In the lab, Na2O (Fm-3m) shows a volume of 14.25 Å³/atom (diffraction). Na2O (Pn-3m, #224) was studied in GGA-PBEsol, where its volume equals 21 Å³ per atom.